orthorhombic Ga5N2P2As (Imm2, orthorhombic), uniaxially strained by +2% along [010], zero transverse strain | WC | calculated Eg 0.38 eV
monoclinic Cs4MgCdGe2 (C2/m, monoclinic) | DFT (PBEsol) | calculated Eg 0.19 eV
C6H15N3O7 (P21) | HISS | calculated Eg 6.25 eV
monoclinic NbMoCr3C2 (Cm, monoclinic), uniaxial strain ε = +2% along [001] | hybrid DFT (HSE06) | calculated Eg 0.00 eV
CsRb4CuSb2 (R-3m), +2.25% shear strain between [0001] and [1-100] | DD-r²SCANH | calculated Eg 1.77 eV
Mg4CuPdGe2 (P-6m2) | hybrid DFT (HSE06) | calculated Eg 0.00 eV
trigonal Ir2CoPdSi2 (P3m1, trigonal), -1% (0001) biaxial strain | hybrid DFT (HSE06) | calculated Eg 0.00 eV
GaBN2 (P3m1), -1% biaxial strain in the (0001) plane | WC | calculated Eg 3.23 eV
orthorhombic ZrSPo (Pnma, orthorhombic), uniaxial strain ε = +1% along [100] | vdW-DF2 | calculated Eg 0.00 eV
rhombohedral Sr3In2O4Te2 (R-3m, rhombohedral), pressure: 1.5 GPa | r²SCAN+D3(BJ) (remark: doubtful: it relaxed to a cell whose proportions differ from the given one's by over 8%) | calculated Eg 0.00 eV
rhombohedral Nb2W5 (R-3m, rhombohedral), +2% (11-20) biaxial strain, out-of-plane dimension fixed | DFT (r2SCAN) | calculated Eg 0.00 eV
rhombohedral HfTi2Ta2N5 (R-3m, rhombohedral) | hybrid DFT (HSE06) | calculated Eg 0.00 eV
trigonal TaNbS4 (P-3m1, trigonal) | rVV10 | calculated Eg 0.00 eV
triclinic Ge4RuP4 (P1, triclinic), uniaxial strain ε = -1.5% along [100] | MS2 (remark: doubtful: the k-points may have missed a band edge, or a crossing of bands) | calculated Eg 1.51 eV
Ba3FeSn2O9 (P-3m1), at 10 GPa | hybrid DFT (HSE06) | calculated Eg 0.00 eV
rhombohedral N (R-3c, rhombohedral), pressure: 1 GPa | GW (G₀W₀@HSE06) | calculated Eg 13.47 eV; vs experiment: N2 (Pa-3): optical gap = 8.5 eV (film, 6 K, VUV absorption)
Cs2Hg2Br2I3Cl (Pm) | hybrid DFT (HSE06) (remark: doubtful: it relaxed to a cell whose proportions differ from the given one's by over 8%) | calculated Eg 3.38 eV
rhombohedral Bi6O8Se (R-3, rhombohedral), fixed Bi6O8S cell | evGW0@r²SCAN | calculated Eg 2.71 eV
rhombohedral LiVC2O6 (R-3, rhombohedral) | vdW-DF-C09 | calculated Eg 0.00 eV
triclinic C10H10Cl2CdN6O2 (P-1, triclinic) | DFT-LDA | calculated Eg 2.35 eV
rhombohedral Sr3V2O8 (R-3m, rhombohedral) | DD-PBE0 | calculated Eg 6.07 eV; vs experiment: band gap = 3.75 eV (powder, UV-vis diffuse reflectance)
Mn3Fe2Pd (P3m1) | hybrid DFT (HSE06) (remark: not the ground state) | calculated Eg 0.00 eV
monoclinic MgBe3Ge4P8 (C2, monoclinic), -2.25% (001) biaxial strain, out-of-plane dimension fixed | hybrid DFT (HSE06) | calculated Eg 1.56 eV
hexagonal AgInAl2O4 (P-6m2, hexagonal) | DFT (PBEsol) (remark: doubtful: the gap is so narrow that the bands may be crossed or inverted) | calculated Eg 0.06 eV